DFT results

SiGe3 (P3m1), +1.5% biaxial strain in the (0001) plane; PBEsol0; calculated band gap: 1.30 eV
Li<sub>3</sub>Hf<sub>2</sub>Ir<sub>3</sub>B (No. 160); WC (remark: doubtful: it includes the strain energy of another functional's geometry); formation energy: -0.40 eV/atom
LaPt<sub>2</sub>GeGa (No. 25); PET-MAD-S 1.6 (machine-learned potential); volume: 19.5 Å³/atom
SnCl<sub>5</sub>, 2D slab; GGA-PBEsol; density of states within about 0.2 eV of the Fermi level: 0.752 states/eV per atom
Cd<sub>3</sub>SnS<sub>2</sub>Se<sub>2</sub> (No. 156), same cell size and shape as Cd<sub>3</sub>ZnS<sub>2</sub>Se<sub>2</sub>; GGA-PBE; mean distance to the nearest neighbour: 2.542 Å; mean distance from the Sn site to its 4 nearest neighbours: 2.806 Å
Bi<sub>3</sub>Sb (No. 6); MACE-MPA-0 (machine-learned potential); lowest optical phonon at the zone centre (negative if imaginary): 23.98 cm⁻¹
Cu2AuAg (Pmm2), +1% biaxial strain in the (001) plane; GGA-PBEsol; lattice constant a: 2.778 Å; lattice constant b: 4.375 Å; lattice constant c: 4.770 Å; density: 12.37 g/cm³; mean distance to the nearest neighbour: 2.705 Å; shortest distance from Ag to its first shell of neighbours: 2.712 Å
PbTiO3 (R3m), +2% uniaxial strain along [0001]; GGA-PBE; volume: 13.1 Å³/atom; vs experiment: unstrained PbTiO3 (P4mm): volume = 12.67 Å³/atom (158 K, diffraction)